First-principles data

Formula; Space group; System; Theory; Remark; Result; experiment
trirutile O6Ta2Zn; -; -; DFT (r2SCAN); doubtful: it includes the strain energy of another functional's geometry; E_form -2.8 eV per atom; -
Al2BiO6Sc; R3, no. 146; keeping the ScInAl2O6 lattice; hybrid DFT (HSE06); -; theoretical electronic band gap 4.3 eV; -
BaS6SrZr2; P-6m2, no. 187; at p = 4 GPa; PET-OMAD-S (machine-learned potential); -; volume 22 Å3/atom; -
HfTi2WN4; P3m1; at 4.5 GPa; DFT-PBEsol; -; mean density of states in a window of roughly ±0.2 eV centred on EF 0.504 states/eV per atom; -
zinc-blende BrCu; -; -; GFN1-xTB (tight binding); -; "C44 16.91 GPa; Poisson's ratio (Voigt–Reuss–Hill average) 0.393; isotropic aggregate VP 3.704 km s⁻¹; speed of sound (shear waves, polycrystal) 1.553 km s⁻¹; Debye temperature (elastic) 180.1 K"; C44 14.7 GPa, longitudinal speed of sound 3.33 km/s (single crystal, low temperature, resonant Brillouin scattering), Debye temperature 207 K (300 K)
AuInSn3; Cc, no. 9; -1.5% [001] uniaxial strain; DFT-PBE; -; "mean density of states in a window of roughly ±0.2 eV centred on EF 0.415 states/eV per atom; strain energy per atom 0.961 meV/atom; σ (uniaxial, tension positive) -0.641 GPa"; -
CrFeLaO4; R3m, no. 160; -; DFT-PBE; -; "spin polarisation of the electronic states near the Fermi level -30.83 %; largest single-site spin moment (m_max) 3.766 μ_B"; -
GePb; F-43m, no. 216; -; r2SCAN+SOC; -; mean density of states in a window of roughly ±0.2 eV centred on EF 0.117 states/eV per atom; -
Fe3CoB2; Fmm2; -; DFT-PBEsol; -; "mean density of states in a window of roughly ±0.2 eV centred on EF 0.718 states/eV per atom; spin polarisation of the electronic states near the Fermi level -4.44 %; largest single-site spin moment (m_max) 1.816 μ_B"; -
cubic perovskite CsF3Sn; -; -; DFT (r2SCAN); -; volume 21 Å3/atom; CsF3Sn (P21/c): volume 22.72 Å³/atom (296 K, diffraction)
BInP2; P-4m2, no. 115; -; DFT-PBEsol; -; "theoretical density 4.444 g cm⁻³; average distance from each atom to its closest neighbor 2.166 angstrom; unit-cell parameter a 3.556 angstrom; unit-cell parameter c 5.544 angstrom; mean bond length between the P site and its 2 nearest neighbours 2.061 angstrom"; -
wurtzite OZn; -; -; DFT-PBE; -; volume 12 Å3/atom; volume 11.90 Å³/atom (298 K, diffraction)
cubic HfO2; Fm-3m; -; DFT (r2SCAN); -; "theoretical density 10.96 g cm⁻³; average distance from each atom to its closest neighbor 2.180 angstrom; unit-cell parameter a 5.034 angstrom; shortest Hf nearest-neighbor distance 2.180 angstrom"; density 10.3 g/cm³ (fluorite, high-temperature phase), a = 5.11 Å (cubic)
SnSiO4; Cmmm; -1.5% biaxial strain in the (100) plane; DFT-PBE; -; volume 10 Å3/atom; -
spinel Y2CdSe4; Fd-3m; -; PET-OMAD-S (machine-learned potential); -; volume 28 Å3/atom; -
polar orthorhombic O2Zr; -; ε_biax = +1% in the (001) plane; DFT (LDA); doubtful; electron band mass 1.87 m₀; -